Calculated properties

* tetragonal AgCuHgSiSe4 (space group I-4, no. 82): HSE06+D3 volume 23.1 Å³/atom
* Cs2S5 (space group P212121): r2SCAN+rVV10 volume 31.2 Å³/atom [observed: volume = 31.99 Å³/atom (diffraction)]
* Bi4Se3S3 (space group R3m): HSE06+D3 volume 26.1 Å³/atom
* hexagonal CaGa2P2 (space group P6_3/mmc, no. 194): r²SCAN volume 20.9 Å³/atom
* cubic LiY12Co6 (space group Im-3, no. 204): r²SCAN volume 24.6 Å³/atom
* Ca4GaSn3 (space group Pmm2): r2SCAN+rVV10 volume 29.0 Å³/atom
* monoclinic BaPbSi2O6 (space group P2_1, no. 4): r²SCAN volume 15.9 Å³/atom [observed: BaPbSi2O6 (Cmcm): volume = 15.51 Å³/atom (296 K, diffraction)]
* SmPtSn (space group P-62m): r²SCAN volume 22.4 Å³/atom
* tetragonal In2GaP3 (space group I-4m2, no. 119): r²SCAN volume 23.8 Å³/atom
* HgSnGeAsP (space group Pm): HSE06 volume 25.2 Å³/atom
* monoclinic Li5Cu2Fe5O12 (space group C2, no. 5): r2SCAN+U volume 9.2 Å³/atom
* SnTe (space group Pm-3m): r2SCAN+rVV10 volume 28.7 Å³/atom [observed: SnTe (Fm-3m): volume = 31.55 Å³/atom (diffraction)]